Calculated properties

When ordered Si₀.₅Ge₀.₅ (P3m1) is calculated with DFT (PBEsol), the bulk modulus is 82 GPa.

We ran PET-OMat-S (machine-learned potential) on ordered MgS₀.₈Te₀.₂ (I-4m2) and found that its bulk modulus is 49 GPa.

We ran SevenNet-l3i5 (machine-learned potential) on Nb3Si (Pm-3m) (remark: doubtful: the cell is unstable against strain in DFT) and found that its bulk modulus is 179 GPa.

When CdSiSeTe2 (R3m) is calculated with DFT-LDA, the bulk modulus is 37 GPa.

When InGa2Sb3 (P3m1) is calculated with PET-OMat-S (machine-learned potential), the bulk modulus is 39 GPa.

We ran PBEsol+D3(BJ) on RbAgS (P4/nmm) and found that its bulk modulus is 42 GPa.

When ordered Ta₀.₅Nb₀.₅P (P3m1) is calculated with MACE-MPA-0 (machine-learned potential), the bulk modulus is 156 GPa.

We ran SevenNet-0 (machine-learned potential) on ZrMoN₂ (Pmm2) and found that its bulk modulus is 312 GPa.

We ran DFT (PBEsol) on CsScF₄ (I-4m2) (lattice parameters set to CsGaF₄ values) and found that its bulk modulus is 24 GPa.

When GaY₃N₄ (P-43m) is calculated with DFT (PBEsol), the bulk modulus is 125 GPa.

When fluorite-type strontium difluoride is calculated with MACE-MPA-0 (machine-learned potential), the bulk modulus is 64 GPa. Experiment gives it a bulk modulus of 69.87 GPa (fluorite, single crystal, from stiffness constants).

When RhNi₂Ag (P3m1) is calculated with PET-OMat-S (machine-learned potential), the bulk modulus is 164 GPa.

We ran DFT (PBEsol) on rock-salt KBr (Fm-3m) and found that its bulk modulus is 16 GPa. Experimentally, it has a bulk modulus of 15 GPa.

We ran r2SCAN meta-GGA on ordered Nb₀.₅Ta₀.₅Si (P4/mmm) (lattice parameters set to HfTaSi₂ values) and found that its bulk modulus is 130 GPa.

We ran GFN1-xTB (tight binding) on zinc-blende gallium monoarsenide and found that its bulk modulus is 56 GPa. In the lab, GaAs (F-43m) shows a bulk modulus of 75.4 GPa (single crystal, 298 K, from single-crystal elastic constants).

When C40 CrSi2 (P6222) is calculated with MACE-MPA-0 (machine-learned potential), the bulk modulus is 206 GPa. Measurements on it find a bulk modulus of 172 GPa (single crystal).